ordered W0.5Mo1.5AgPt (Pmm2, orthorhombic)
functional: AM05
average DOS within approximately ±0.2 eV of the Fermi level: 0.556 states/eV per atom

CsCl-type LiAg, ε_[110] = +1%, uniaxial
functional: GGA-PBE
average DOS within approximately ±0.2 eV of the Fermi level: 0.294 states/eV per atom

Ta2MoOs (Fm-3m)
functional: GGA-PBE
average DOS within approximately ±0.2 eV of the Fermi level: 0.270 states/eV per atom
avg. Fermi velocity vF: 5.227 10⁵ m/s
Hill shear modulus: 134.6 GPa
Young's modulus (Voigt–Reuss–Hill average): 345.5 GPa
C11: 497.3 GPa
C12: 150.7 GPa

NbP (P-6m2), +1.5% biaxial strain in the (0001) plane, other dimensions held
functional: GGA-PBE
average DOS within approximately ±0.2 eV of the Fermi level: 0.277 states/eV per atom
avg. Fermi velocity vF: 3.105 10⁵ m/s
E_strained − E_unstrained: 8.197 meV per atom
average in-plane stress (σxx + σyy)/2 (tensile > 0): 5.150 GPa

Cr3Si-type V3Ge, -4.5% isotropic strain within the (001) plane
functional: GGA-PBE
average DOS within approximately ±0.2 eV of the Fermi level: 0.870 states/eV per atom

GaInNSb (R3m, rhombohedral)
functional: optB86b-vdW
average DOS within approximately ±0.2 eV of the Fermi level: 0.250 states/eV per atom

ordered Ta0.25Nb0.75P (C2/m, monoclinic)
functional: LAK
average DOS within approximately ±0.2 eV of the Fermi level: 0.675 states/eV per atom

CoSBr (Pmmn, orthorhombic)
functional: GGA-PBE
average DOS within approximately ±0.2 eV of the Fermi level: 0.260 states/eV per atom

Sn3Bi2 (Pn-3m), +1.5% uniaxial strain along [111]
functional: GGA-PBE
remark: doubtful: the k-mesh, or the interpolation on it, may be too coarse
average DOS within approximately ±0.2 eV of the Fermi level: 0.363 states/eV per atom

B2 CuZn
functional: r²SCAN
average DOS within approximately ±0.2 eV of the Fermi level: 0.237 states/eV per atom
avg. Fermi velocity vF: 14.06 10⁵ m/s
Hill shear modulus: 38.68 GPa
Young's modulus (Voigt–Reuss–Hill average): 105.7 GPa
C11: 141.8 GPa
C12: 127.0 GPa
measured: shear modulus = 36.9 GPa (298 K, Hill average of single-crystal elastic constants, ultrasonic), C11 = 129.1 GPa (experiment), C12 = 109.7 GPa (bcc, single crystal, ordered); CuZn (bcc): Young's modulus = 98.067 GPa (polycrystal)

NbMoS3Se (P3m1, trigonal), under biaxial strain of +3.6% in the (0001) plane, other dimensions fixed
functional: GFN1-xTB (tight binding)
remark: doubtful: it relaxed to a cell whose proportions differ from the given one's by over 8%
average DOS within approximately ±0.2 eV of the Fermi level: 0.797 states/eV per atom
E_strained − E_unstrained: 21.25 meV per atom
average in-plane stress (σxx + σyy)/2 (tensile > 0): 5.002 GPa

Ti2NbVSi4 (Pmmm, orthorhombic)
functional: PBE+SOC
average DOS within approximately ±0.2 eV of the Fermi level: 0.591 states/eV per atom